Calculated properties

[HSE06+D3] TiAu2 [I4/mmm]: mean atomic volume = 16.1 Å^3/atom; vs measured: volume 16.74 Å³/atom (diffraction)
[DFT-LDA] C14 Laves phase TiCr2: local spin moment on Ti = 0.00 Bohr magnetons, local spin moment on Cr = 0.00 Bohr magnetons
[r2SCAN+rVV10] MnWO4 (manganese tungsten oxide) [P2/c] (remark: the highest polar mode's): Γ-point TO mode frequency = 831 cm⁻¹
[DFT (PBEsol)] CaI2 [P-3m1]: lattice parameter along the a axis = 4.434 angstrom, unit-cell edge length c = 7.092 angstrom; vs measured: a = 4.48, c = 6.96 Å (diffraction)
[OFR2] V (vanadium metal) [Im-3m]: local spin moment on V = 0.00 Bohr magnetons
[optB88-vdW] LaRhO3 (lanthanum rhodium oxide) [Pnma]: formation energy from the elements = -2.40 eV per atom
[PBE0] beta-Ga2Se3 [Cc]: mean atomic volume = 25.4 Å^3/atom; vs measured: volume 24.56 Å³/atom (diffraction)
[revPBE] rocksalt sodium iodide: formation energy from the elements = -1.27 eV per atom; vs measured: formation enthalpy -288 kJ/mol (298 K)
[r2SCAN0] MgAgAs-type ErPdSb: bulk elastic modulus = 105 GPa
[HSE06 hybrid DFT] wolframite-type MnMoO4 [P2/c], on the r2SCAN+D4 structure (remark: on the structure from r²SCAN+D4, of the electrons alone, at long wavelengths): refractive index = 2.51, birefringence = 0.285; vs measured: MnMoO4 (C2/m): refractive index 2.11 (mean index, strongly birefringent)
[vdW-DF2] rhombohedral chromic bromide: lattice parameter along the a axis = 6.562 angstrom, unit-cell edge length c = 18.890 angstrom; vs measured: a = 6.26 Å (hR8)
[optB88-vdW] Th2Se5 [Pbcn]: mean atomic volume = 24.9 Å^3/atom; vs measured: volume 24.07 Å³/atom (diffraction)